Calculated properties

C14 Fe2Sc (space group P63/mmc, #194), -3% (10-10) biaxial strain
functional: PBEsol
net magnetic moment: 0.71 μB/atom
experiment: unstrained Fe2Sc (P63/mmc): net moment = 0.967 μB/atom (at 4.2 K, by magnetometry)

tetragonal HfGeO4 (hafnium germanate) (space group P-421m, #113)
functional: WC
theoretical band gap: 2.52 eV

rhombohedral RhRu (space group R-3m, #166), -0.75% (11-20) biaxial strain
functional: PBE
mean Fermi velocity: 5.968 10⁵ m/s
energy relative to the unstrained cell: 3.209 meV/atom
mean in-plane stress, positive in tension: -4.810 GPa

hexagonal MoW2NbS8 (space group P-6m2, #187)
functional: LDA
remark: doubtful: it includes the strain energy of another functional's geometry
formation energy: -1.15 eV/atom

tetragonal AlCo2Nb (space group P4/mmm, #123)
functional: PBE
volume: 12.9 Å³/atom

ζ′-SnAu5
functional: PBE+D3(BJ)
density of states within about 0.2 eV of the Fermi level: 0.280 states/eV per atom

Rb3CoF6 (space group I4/mmm)
functional: PBEsol
largest spin moment on one atom: 3.087 μB

TiBrCl (space group P4/nmm)
functional: LDA
net magnetic moment: 0.67 μB/atom

monoclinic NbFeSe4 (space group Cm, #8), +1% equibiaxial strain in (100), other strain components zero
functional: LDA
remark: doubtful: it includes the strain energy of another functional's geometry
energy relative to the unstrained cell: 4.127 meV/atom

rhombohedral B2O3 (boric oxide) (space group R-3c, #167), +1% (0001) biaxial strain
functional: rev-vdW-DF2
energy relative to the unstrained cell: 1.819 meV/atom
mean in-plane stress, positive in tension: 3.281 GPa

GeC5 (space group P3m1), on the lattice of SiC5
functional: optB88-vdW
theoretical smallest direct gap: 2.509 eV

CuSnO2, nanosheet, in-plane uniaxial ε = -1.2%, ⊥ shortest lattice translation
functional: PBE
uniaxial stress, positive in tension: -0.679 N/m

rhombohedral Zn3Mg2S5 (space group R3m, #160), +3% (0001) biaxial strain
functional: PBE
hole mass (harmonic mean over directions): 0.683 m_e

CaSnTi2O6 (space group P4/mmm)
functional: LDA (VWN)
remark: doubtful
mean electron effective mass: 0.59 m_e

monoclinic Al3GaSc2N6 (space group Cm, #8)
functional: PBEsol
mean electron effective mass: 0.29 m_e

monoclinic MgSiO3 (magnesium metasilicate) (space group Cm, #8), 5 GPa
functional: r2SCAN
remark: doubtful
hole mass (harmonic mean over directions): 1.678 m_e